DFT results

r²SCAN run on ScTi2Cr3 [P4/mmm], +3.6% biaxial strain in the (001) plane (remark: doubtful) finished: electronic DOS in a window of about ±0.4 eV centered on the Fermi energy = 0.767 states/eV per atom, degree of spin polarisation around EF = -43.24 %, largest local spin magnetic moment μ_spin = 3.528 μB
HISS+SOC run on tantalum ruthenium aluminum germanide (TaRu2Al2Ge) [No. 139] finished: electronic DOS in a window of about ±0.4 eV centered on the Fermi energy = 0.259 states/eV per atom
GGA-PBEsol run on Co-Al compound Co2Al5 [No. 166], nonmagnetic calculation finished: electronic DOS in a window of about ±0.4 eV centered on the Fermi energy = 0.677 states/eV per atom, E − E(FM start) = 10.99 meV per Co atom
N12 run on Ta-Ag compound Ta7Ag6 [No. 166] finished: electronic DOS in a window of about ±0.4 eV centered on the Fermi energy = 0.862 states/eV per atom
r²SCAN run on Ni8CuRhAl10 [I4/mmm], +4.5% biaxial strain in the (001) plane, other dimensions held finished: electronic DOS in a window of about ±0.4 eV centered on the Fermi energy = 0.442 states/eV per atom, energy relative to the unstrained structure = 51.13 meV per atom, ⟨σ∥⟩ (tension positive) = 13.59 GPa
rMS-RPBEl run on Ta-Mo-Ni-Al compound TaMoNiAl9 [No. 146], under an applied pressure of 20 GPa finished: electronic DOS in a window of about ±0.4 eV centered on the Fermi energy = 0.405 states/eV per atom
GGA-PBEsol run on Mg4NiPtS8 [C2/m] (remark: doubtful: the average over energy may be far from the value at the Fermi level itself, and can even change the other way) finished: electronic DOS in a window of about ±0.4 eV centered on the Fermi energy = 0.360 states/eV per atom
DFT-LDA run on Co2Ag2CuIr [C2/m] finished: electronic DOS in a window of about ±0.4 eV centered on the Fermi energy = 1.012 states/eV per atom, degree of spin polarisation around EF = -50.53 %, largest local spin magnetic moment μ_spin = 1.734 μB
LDA+SOC run on tungsten tantalum selenide (W3TaSe8) [No. 187] finished: electronic DOS in a window of about ±0.4 eV centered on the Fermi energy = 0.223 states/eV per atom
DFT-LDA run on barium chromium oxide (Ba3Cr2O8) [No. 166] finished: electronic DOS in a window of about ±0.4 eV centered on the Fermi energy = 0.405 states/eV per atom, degree of spin polarisation around EF = 92.21 %, largest local spin magnetic moment μ_spin = 0.837 μB
WC run on BaSrCa2Zn4Sn4 [No. 12] (remark: doubtful) finished: electronic DOS in a window of about ±0.4 eV centered on the Fermi energy = 0.283 states/eV per atom
r²SCAN run on zinc nickel oxide (ZnNiO2) [No. 160], all spins aligned parallel finished: electronic DOS in a window of about ±0.4 eV centered on the Fermi energy = 0.351 states/eV per atom, degree of spin polarisation around EF = -97.75 %, largest local spin magnetic moment μ_spin = 1.610 μB
DFT-LDA run on Sc-Ni-Ga compound Sc2Ni9Ga [No. 123] finished: electronic DOS in a window of about ±0.4 eV centered on the Fermi energy = 1.002 states/eV per atom, degree of spin polarisation around EF = -8.50 %, largest local spin magnetic moment μ_spin = 0.151 μB
r²SCAN run on zirconium cobalt germanide (ZrCo2Ge3) [No. 139], under biaxial strain of -3% in the (001) plane, other dimensions fixed finished: electronic DOS in a window of about ±0.4 eV centered on the Fermi energy = 0.540 states/eV per atom, energy relative to the unstrained structure = 30.69 meV per atom, ⟨σ∥⟩ (tension positive) = -11.04 GPa
HSE run on Cu2HgSnSSe3 [No. 39] finished: electronic DOS in a window of about ±0.4 eV centered on the Fermi energy = 0.051 states/eV per atom
GGA-PBEsol run on CoPd4In3 [P2/m], +0.8% biaxial strain in the (001) plane finished: electronic DOS in a window of about ±0.4 eV centered on the Fermi energy = 0.630 states/eV per atom, largest local spin magnetic moment μ_spin = 1.210 μB, energy relative to the unstrained structure = 0.820 meV per atom, ⟨σ∥⟩ (tension positive) = 1.039 GPa
GGA-PBEsol run on L10 PtFe [No. 123] (remark: not the ground state) finished: electronic DOS in a window of about ±0.4 eV centered on the Fermi energy = 1.185 states/eV per atom, largest local spin magnetic moment μ_spin = 2.819 μB [measured: ordered moment 2.8 μB (for Fe, by neutron diffraction, on a bulk sample)]
r²SCAN run on Mn-Cu-Au compound Mn2CuAu3 [No. 65], strained +3.6% in shear between [001] and [100] finished: electronic DOS in a window of about ±0.4 eV centered on the Fermi energy = 0.409 states/eV per atom, largest local spin magnetic moment μ_spin = 4.127 μB
r2SCAN+D3(BJ) run on Pt2Ta2SSe7 [No. 156] finished: electronic DOS in a window of about ±0.4 eV centered on the Fermi energy = 0.319 states/eV per atom
GGA-PBEsol run on B5AlP5As [No. 156], uniaxial [11-20] strain of -1.5% finished: electronic DOS in a window of about ±0.4 eV centered on the Fermi energy = 0.139 states/eV per atom, energy relative to the unstrained structure = 2.531 meV per atom, uniaxial stress σ (positive in tension) = -4.313 GPa
r²SCAN run on lanthanum manganese ruthenium phosphide (LaMnRuP2) [No. 22] finished: electronic DOS in a window of about ±0.4 eV centered on the Fermi energy = 0.554 states/eV per atom
DFT-LDA run on Sr2HfNiO6 [P4/mmm], P4/mmm order with 33% unlike pairs finished: electronic DOS in a window of about ±0.4 eV centered on the Fermi energy = 0.830 states/eV per atom, degree of spin polarisation around EF = -24.83 %, largest local spin magnetic moment μ_spin = 0.357 μB
HSE run on GeIn4STe6 [No. 164], -1% (0001) biaxial strain finished: electronic DOS in a window of about ±0.4 eV centered on the Fermi energy = 0.157 states/eV per atom
vdW-DF-cx run on calcium magnesium copper oxide (CaMgCu4O6) [No. 25] finished: electronic DOS in a window of about ±0.4 eV centered on the Fermi energy = 0.328 states/eV per atom